DFT results

crystal	space group	system	observed	method	remark	result
GaAl2BP4	Pm	+2% biaxial strain in the (001) plane, other dimensions held	-	HSE06@PBE	-	computed band gap 1.65 eV
CdHgS₂	P3m1	-	-	PET-OMat-S (machine-learned potential)	-	formation energy -0.38 eV per atom
W₂Nb₂SSe₇	P3m1	-	-	r2SCAN+D3(BJ)	doubtful	density of states within about 0.4 eV of the Fermi level 0.368 states/eV per atom
Ti₂Nb₂VN₅	R3m	+1.5% (0001) biaxial strain	-	DFT (r2SCAN)	-	density of states within about 0.2 eV of the Fermi level 0.502 states/eV per atom; energy relative to the unstrained cell 6.576 meV/atom; mean in-plane stress, positive in tension 7.055 GPa
CoNi₃Si₈	Cmmm	-	-	DFT (r2SCAN)	-	density of states within about 0.4 eV of the Fermi level 0.157 states/eV per atom
LiMg6AlO8	P4/mmm	-	-	DFT (PBE)	doubtful	hole mass (harmonic mean over directions) 1.356 m_e
face-centered cubic palladium	-	+1% strain applied along the [111] axis	-	DFT (PBEsol)	-	density of states within about 0.2 eV of the Fermi level 2.142 states/eV per atom; mean Fermi velocity 2.947 10⁵ m/s; energy relative to the unstrained cell 0.788 meV/atom; uniaxial stress, positive in tension 1.996 GPa
CrPSe₄	-	2D sheet	-	hybrid DFT (HSE06)	-	ionization energy 5.97 eV
Ruddlesden-Popper Ba2PbO4	I4/mmm	at 20 GPa	-	DFT (PBE)	-	lowest optical phonon at the zone centre (negative if imaginary) 101.6 cm⁻¹
HgZnS₂	P6₃mc	-	-	HSE06@PBE	-	computed band gap 1.36 eV
Li2TaNbO6	R-3	+3% uniaxial strain along [11-20], other dimensions held	-	HSE06@PBE	-	computed band gap 4.61 eV
Li₂Ag	P6/mmm	-	-	DFT (PBEsol)	-	volume 15.6 Å³ per atom
chromium niobate	Pmn2₁	-	CrNbO4 (alloy, P42/mnm): shear modulus 100 GPa, Young's modulus 253 GPa	PET-OMat-S (machine-learned potential)	-	shear modulus (Hill average) 55.81 GPa; Young's modulus (Hill average) 139.2 GPa
calcium digermanide	I4/mmm	-	-	MACE-MPA-0 (machine-learned potential)	-	bulk modulus 53 GPa
Al4As3Sb	Cm	-	-	DFT (PBE)	-	volume 25.1 Å³ per atom
WTi₃O₈	Cmmm	-	-	DFT (r2SCAN)	-	density of states within about 0.4 eV of the Fermi level 0.480 states/eV per atom
KScHf2O6	Amm2	-	-	DFT (PBE)	doubtful	electron effective mass 2.29 electron masses
Al₂AsSb	R3m	-	-	DFT (r2SCAN)	-	computed band gap 1.08 eV
W₂Se₃Te	-	2D sheet, both in-plane lattice constants changed by +2%	-	hybrid DFT (HSE06)	doubtful	ionization energy 5.64 eV
Mn₃B₂HfO₈	Pmc2₁	-	-	PBE+U	-	largest spin moment on one atom 4.640 μB
SiWO₅	I4mm	under 15 GPa pressure	-	DFT (PBEsol)	-	lattice constant a 4.872 Å; lattice constant c 8.004 Å; density 5.103 g/cm³; mean distance to the nearest neighbour 1.675 Å; longest distance from Si to its first shell of neighbours 1.674 Å; change in volume -8.455 %
GaBNP	P-6m2	-	-	PBE+D3(BJ)	-	lowest optical phonon at the zone centre (negative if imaginary) 39.51 cm⁻¹
SnSSe	P-3m1	-1.6% (0001) biaxial strain	SnSSe (alloy, P-3m1): band gap 1.59 eV (nanostructure, diffuse reflectance)	DFT-LDA	-	computed band gap 0.57 eV
tin(IV) sulfide	P4₂/mnm	-	-	PET-OMAD-S+D3(BJ) (machine-learned potential)	-	volume 22.5 Å³ per atom
monoclinic hafnium dioxide	P2₁/c	-	-	DFT-LDA	-	electron effective mass 1.27 electron masses
Au3PdSn4	P-3m1	-	-	revPBE	-	density of states within about 0.2 eV of the Fermi level 0.338 states/eV per atom
Ga₂AlAs₃	I-4m2	-	-	rSCAN	-	volume 22.9 Å³ per atom
Ge₂Si₃	Imm2	+1% strain applied along the [001] axis	-	Tersoff (force field)	-	energy relative to the unstrained cell 0.680 meV/atom; uniaxial stress, positive in tension 1.037 GPa
ruthenium monosilicide	P2₁3	same cell size and shape as CoSi	-	MACE-MPA-0 (machine-learned potential)	-	lowest optical phonon at the zone centre (negative if imaginary) 207.5 cm⁻¹
MnCoP	Pnma	-1% (100) biaxial strain	unstrained MnCoP (Pnma): volume 11.63 Å³/atom (diffraction)	DFT (PBEsol)	-	volume 10.7 Å³ per atom
A7 antimony	-	-	volume 29.96 Å³/atom (4 K, diffraction)	DFT (PBEsol)	-	volume 29.8 Å³ per atom
HfVO₄	R-3m	-	-	SCAN	-	density of states within about 0.2 eV of the Fermi level 0.446 states/eV per atom; spin polarisation near the Fermi level 100 %; largest spin moment on one atom 1.125 μB